Simulation summary

We ran HSE06 hybrid DFT on Ba2Te2Se3S (space group Fmm2) and found that its volume is 31 Å³/atom. We ran SOGGA11 on AlPt2Si2 (space group C2/m) and found that its volume is 16 Å³/atom. We ran DFT (PBEsol) on AlZnAu2La (space group I-4m2) and found that its volume is 20 Å³/atom. When Hg6CdSe7 (space group R3m) is calculated with Stillinger-Weber (force field), the volume is 28 Å³/atom. In experiments on Ta2Co (I4/mcm), the volume is 15.49 Å³/atom (diffraction). We ran DFT (PBEsol) on Ta2Co (space group I4/mcm) and found that its volume is 15 Å³/atom. We ran HSE06 hybrid DFT on Hf4AlN4 (space group I4/m) (pressure: 4 GPa) and found that its volume is 12 Å³/atom. As measured, CaF2 (Fm-3m) has a volume of 13.59 Å³/atom (diffraction). When cotunnite-type calcium difluoride is calculated with PBEsol+D3, the volume is 12 Å³/atom. We ran r2SCAN meta-GGA on GaNb2PbSb2 (space group P-4m2) and found that its volume is 21 Å³/atom. We ran HSE06 hybrid DFT on Cd2SiO4 (space group Pbam) and found that its volume is 11 Å³/atom. Experiment gives unstrained PbO (Pbcm) a volume of 19.08 Å³/atom (diffraction). When massicot (plumbous oxide) (+0.5% (100) biaxial strain) is calculated with rVV10, the volume is 20 Å³/atom. We ran DFT-LDA on Co6WTa (space group P4/mmm) and found that its volume is 11 Å³/atom. We ran MACE-MPA-0 (machine-learned potential) on AlIrTiMg (space group F-43m) (+2.4% (001) biaxial strain) and found that its volume is 16 Å³/atom. We ran SevenNet-0+D3(BJ) (machine-learned potential) on Nb2ScLaO8 (space group I-4) and found that its volume is 13 Å³/atom. We ran HSE06 hybrid DFT on ZrHfSi2As2 (space group P4mm) and found that its volume is 18 Å³/atom. We ran PET-MAD-S 1.6 (machine-learned potential) on Zr2P2O (space group C2/m) (-2% (100) biaxial strain) and found that its volume is 18 Å³/atom. When RuAl (Pm-3m) is measured, the volume is 13.39 Å³/atom (diffraction). We ran PET-OMat-S (machine-learned potential) on ruthenium monoaluminide (space group I4_1/amd) and found that its volume is 14 Å³/atom. In experiments on unstrained SnSe2 (P-3m1), the volume is 25.74 Å³/atom (diffraction). We ran r2SCAN+D3(BJ) on 1T-SnSe2 (space group P-3m1) (+0.75% uniaxial strain along [1-100]) and found that its volume is 26 Å³/atom. When GeSiC2 (space group R3m) (pressure: 20 GPa) is calculated with PET-OMAD-S+D3(BJ) (machine-learned potential), the volume is 10 Å³/atom. We ran r2SCAN meta-GGA on HgPb3Se2Te2 (space group R-3m) and found that its volume is 30 Å³/atom. We ran PET-OMAD-S (machine-learned potential) on Al2GaB2N5 (space group Imm2) (pressure: 8 GPa) and found that its volume is 8 Å³/atom. We ran r2SCAN meta-GGA on Ru3NbSi4 (space group R3) and found that its volume is 14 Å³/atom. When Sn2InNi3 (space group P6/mmm) is calculated with r2SCAN meta-GGA, the volume is 17 Å³/atom. We ran optB86b-vdW on Al2ZnTa (space group I-4m2) and found that its volume is 16 Å³/atom. We ran SG4 on magnesium germanium diarsenide (space group Pna2_1) and found that its volume is 25 Å³/atom.